Computed values

double perovskite AgCs2F6In
functional: DFT-r2SCAN
remark: doubtful
hole effective mass (harmonic mean over directions): 2.086 m₀

orthorhombic GeSe2Sn in #31
functional: DFT (LDA)
hole effective mass (harmonic mean over directions): 0.223 m₀

orthorhombic Ag2SO4 in Fddd
functional: mBJ
hole effective mass (harmonic mean over directions): 1.874 m₀

trigonal CdS3Zn2 in #156, -3.6% uniaxial strain along [1-100], other dimensions held
functional: DFT-r2SCAN
hole effective mass (harmonic mean over directions): 0.586 m₀
energy difference ΔE with respect to the unstrained lattice: 10.04 meV/atom
uniaxial tensile stress (negative in compression): -4.006 GPa

orthorhombic O8Si3Sn in #71, -3% biaxial strain in the (001) plane
functional: DFT-PBE
hole effective mass (harmonic mean over directions): 1.415 m₀
energy difference ΔE with respect to the unstrained lattice: 41.40 meV/atom
average in-plane stress (tensile positive): -25.16 GPa

tetragonal SSe2Zn3 in #119
functional: DFT-PBEsol
hole effective mass (harmonic mean over directions): 0.273 m₀

orthorhombic O6Pb2SnZr in #25
functional: DFT-PBE
hole effective mass (harmonic mean over directions): 0.609 m₀

trigonal Cd2Cl6Zn in #164, +4.5% uniaxial strain along [11-20]
functional: GLLB-SC
remark: doubtful
hole effective mass (harmonic mean over directions): 1.432 m₀

tetragonal Ba2GaO6Ta in #123
functional: DFT-PBE
remark: doubtful
hole effective mass (harmonic mean over directions): 1.449 m₀

AgBP2S6, sheet, +1.5% biaxial strain in its plane
functional: r2SCAN+rVV10
hole effective mass (harmonic mean over directions): 0.783 m₀
energy difference ΔE with respect to the unstrained lattice: 3.382 meV/atom
mean normal membrane stress (tension positive): 1.076 N/m

cubic Li8OSe3 in #221
functional: revPBE
remark: doubtful
hole effective mass (harmonic mean over directions): 0.902 m₀

GeSi2N4 in P21/m
functional: DFT-PBE
hole effective mass (harmonic mean over directions): 1.162 m₀

monoclinic O4TiZr in #13, +2% biaxial strain in the (010) plane, other dimensions held
functional: DFT-PBEsol
remark: doubtful
hole effective mass (harmonic mean over directions): 1.753 m₀

monoclinic CdMg3O6Zn2 in #8, +1.5% uniaxial strain along [010]
functional: DFT-PBEsol
remark: doubtful: the differences between the cells may be largely numerical noise or rounding
hole effective mass (harmonic mean over directions): 0.942 m₀

GeSi2O6 in C2, -1.2% uniaxial strain along [001]
functional: DFT-PBEsol
remark: doubtful
hole effective mass (harmonic mean over directions): 3.239 m₀

tetragonal Al2O6SrZr in #121
functional: DFT-PBEsol
hole effective mass (harmonic mean over directions): 0.969 m₀

orthorhombic MoTe4W in #59, -1.5% uniaxial strain along [001]
functional: DFT-PBE
remark: doubtful
hole effective mass (harmonic mean over directions): 0.674 m₀

HfGeSi4N8 in I-4, +0.5% uniaxial strain along [001]
functional: DFT-PBEsol
remark: doubtful
hole effective mass (harmonic mean over directions): 2.268 m₀

beta-Mn2O7V2, +3% uniaxial strain along [100]
functional: DFT-r2SCAN
hole effective mass (harmonic mean over directions): 1.149 m₀
largest local magnetic moment (spin contribution): 4.397 μ_B
uniaxial tensile stress (negative in compression): 1.734 GPa
experiment: unstrained Mn2O7V2 (alpha, triclinic, P-1): ordered moment 5.19 μB (single crystal, for Mn, 4 K, single-crystal neutron diffraction refinement)

SSeZr, atomically thin sheet, on the lattice of SnSSe
functional: DFT-PBE
hole effective mass (harmonic mean over directions): 0.216 m₀

BaSrTi2O6 in Fm-3m, +1.5% uniaxial strain along [111]
functional: DFT-PBEsol
remark: doubtful
hole effective mass (harmonic mean over directions): 1.168 m₀

orthorhombic Li3O4Ta in #31
functional: rSCAN
remark: doubtful
hole effective mass (harmonic mean over directions): 3.599 m₀

tetragonal IScSe2Sn in #119
functional: DFT (LDA)
hole effective mass (harmonic mean over directions): 0.194 m₀

monoclinic Mg3Pb5Se2Te6 in #8
functional: r2SCAN+rVV10
hole effective mass (harmonic mean over directions): 0.682 m₀

KBiO2 in R-3m, at 5 GPa
functional: DFT-r2SCAN
remark: doubtful
hole effective mass (harmonic mean over directions): 2.017 m₀

tetragonal Pb5S2Se2Te in #119
functional: DFT-PBE
hole effective mass (harmonic mean over directions): 0.522 m₀

triclinic Ba4Hf3S12Zr in #2, -2% uniaxial strain along [001]
functional: DFT-r2SCAN
remark: doubtful
hole effective mass (harmonic mean over directions): 0.421 m₀

tetragonal C3Si2 in #119, +1.2% uniaxial strain along [001]
functional: DFT (LDA)
hole effective mass (harmonic mean over directions): 0.549 m₀
energy difference ΔE with respect to the unstrained lattice: 1.857 meV/atom
uniaxial tensile stress (negative in compression): 5.456 GPa

orthorhombic Ba3O9SnZr2 in #25, on the lattice of Ba3Ti2SnO9
functional: DFT-PBE
hole effective mass (harmonic mean over directions): 1.062 m₀

rhombohedral BaO3Ti in #160, +0.8% biaxial strain in the (10-10) plane
functional: DFT-PBE
remark: doubtful
hole effective mass (harmonic mean over directions): 1.465 m₀

orthorhombic CaO6SrTi2 in #25, -1.5% biaxial strain in the (001) plane
functional: DFT-PBEsol
remark: doubtful
hole effective mass (harmonic mean over directions): 1.367 m₀

trigonal Al5InN6 in #156
functional: TPSS
hole effective mass (harmonic mean over directions): 0.763 m₀